Calculated properties

rev-vdW-DF2 gives a neutral zirconium antisite on the hafnium site in HfSe2Te2Zr (#164) (24 atoms per supercell) an electronic DOS in a window of about ±0.4 eV centered on the Fermi energy of 0.273 states/eV per atom. DFT (LDA) predicts that WC-type NNb has an electronic DOS in a window of about ±0.2 eV centered on the Fermi energy of 0.120 states/eV per atom. AM05 gives a neutral arsenic vacancy in AsGa3Sb2 (#44) (30 atoms per supercell) a theoretical electronic gap between occupied and empty levels of 0.000 eV. In the lab, KAlSiO4 (P31c) shows a = 5.16, c = 8.71 Å (trigonal kalsilite, stuffed tridymite type, diffraction). DFT-r2SCAN gives KAlSiO4 (P31c) a unit cell dimension a of 5.151 Å and a cell parameter along the c axis of 8.776 Å. DFT-PBE predicts that the (110) surface of Heusler TiFe2Sn (Fm-3m) (4.2 Å film) (remark: doubtful: it includes the strain energy of another functional's geometry) has an E_surf of 1.84 J/m². DFT-PBE gives CrN3TiZr (#44) an E_f of -1.27 eV atom⁻¹. DFT-PBEsol predicts that FeW (Pm-3m) has an electronic DOS in a window of about ±0.4 eV centered on the Fermi energy of 0.970 states/eV per atom, a spin polarization near the Fermi level of 42.82 %, a highest spin magnetic moment among all atomic sites of 1.689 μ_B, an isotropically averaged Drude plasma energy of 5.800 eV, a bulk resistivity × MFP, directional mean of 6.459 10⁻¹⁶ Ω m² and an alloy formation energy referenced to the Im-3m phases of tungsten and iron of 168.0 meV/atom. DFT-PBEsol predicts that a sheet of Ga6Se5S (remark: doubtful) has an ionization potential of 5.98 eV. vdW-DF-cx predicts that a neutral Sr vacancy in cubic SrTiO3 (Pm-3m) (35-atom cell, from the pure elements) (remark: doubtful: it includes the strain energy of another functional's geometry) has a defect formation energy of 9.46 eV. DFT (LDA) gives the (001) surface of FeB-type TiSi (Pnma) (9.8 Å film) an average nearest-neighbor distance ⟨d_NN⟩ of 2.429 Å, a slab thickness between the outermost nuclei of 9.039 Å and a minimum nearest-neighbour distance of 2.350 Å. DFT-PBEsol predicts that Si5Sn (#6) has a V/N of 22.1 Å³ per atom. SevenNet-l3i5 (machine-learned potential) predicts that AsPTa2(11-20) surface (#187) (10.1-Å-thick slab) has an E_surf of 1.86 J/m². WC gives Co2IrNi4PtSi8 (#6) (remark: doubtful: it includes the strain energy of another functional's geometry) an E_mix (ref. CoPtNi2Si4 and CoIrNi2Si4, both P21/m) of -1.085 meV/atom. DFT-PBEsol predicts that AsCdCo (#129) has a bulk modulus of 108 GPa. DFT-PBE gives a mercury substitutional on indium (site 2 of 5) in As3In5Sb2 (#8) (6.67% Hg doping) a unit cell dimension a of 14.95 Å, a b lattice parameter of 4.476 Å, a cell parameter along the c axis of 11.04 Å, an average of the 4 shortest interatomic distances from the doping site of 2.702 Å and a relative change in volume per atom of -0.142 %. DFT-PBEsol gives a sheet of SSe5Sn3 (remark: doubtful) an ionization potential of 6.03 eV. DFT-r2SCAN gives Hg2Mg2S3Se (#160) a unit cell dimension a of 4.160 Å, a cell parameter along the c axis of 40.30 Å, a mass density of 5.155 g/cm³, an average nearest-neighbor distance ⟨d_NN⟩ of 2.495 Å and a minimum nearest-neighbour distance of 2.449 Å. DFT-r2SCAN gives hcp Ru(0001) surface (6.4-Å-thick slab) (remark: doubtful: it includes the strain energy of another functional's geometry) an E_surf of 2.69 J/m². DFT (LDA) predicts that In4S2SeTe (#156) has a theoretical electronic gap between occupied and empty levels of 0.068 eV. revPBE predicts that VRu2IrO8 (Pm) (remark: doubtful: it includes the strain energy of another functional's geometry) has an E_f of -1.09 eV atom⁻¹. Measurements on MnSi (P213) find a formation enthalpy of -14.48 kcal/mol (298 K). DFT-PBEsol gives B20 MnSi an E_f of -0.57 eV atom⁻¹. SevenNet-l3i5 (machine-learned potential) gives a neutral Hf vacancy (site 1 of 3) in Hf2TaNbC4 (C2/m) (32-atom cell, from the pure elements) a defect formation energy of 6.32 eV. DFT-PBE gives a neutral sulfur vacancy in PbSSnTe (#160) (28-atom supercell, referenced to the pure elements) a defect formation energy of 1.92 eV. DFT-PBE gives BaHfTe3 (#62) (remark: doubtful: the gap is so narrow that the bands may be inverted) a CBM effective mass of 0.14 m_0. DFT-PBE gives Al2CS(11-20) surface (#166) (4.8-Å-thick slab) a work function Φ of 4.05 eV. PET-OMat-S (machine-learned potential) predicts that Fe2Ni3 (#71) has an E_f of -0.06 eV atom⁻¹. DFT-PBEsol predicts that the (11-20) surface of In5P4Sb (R3m) (4.2 Å film) has an average nearest-neighbor distance ⟨d_NN⟩ of 2.517 Å, a slab thickness between the outermost nuclei of 3.321 Å and a minimum nearest-neighbour distance of 2.480 Å. ADP (force field) predicts that the (010) surface of ZrNb2 (Fmmm) (14.8 Å film) has an E_surf of 1.21 J/m². MACE-MPA-0 (machine-learned potential) gives AuCuSn2(10-10) surface (#164) (3.7-Å-thick slab) an E_surf of 0.47 J/m². r2SCAN+rVV10 gives fluorite-type CoSi2(111) surface (18.4-Å-thick slab) an electronic DOS in a window of about ±0.2 eV centered on the Fermi energy of 0.457 states/eV per atom. DFT-PBEsol predicts that AlCu2Ni(110) surface (#216) (6.0-Å-thick slab) has an electronic DOS in a window of about ±0.2 eV centered on the Fermi energy of 0.493 states/eV per atom. HSE06@PBE gives Cl2KRb(110) surface (#123) (9.8-Å-thick slab) a conduction band minimum below the vacuum level of 1.10 eV.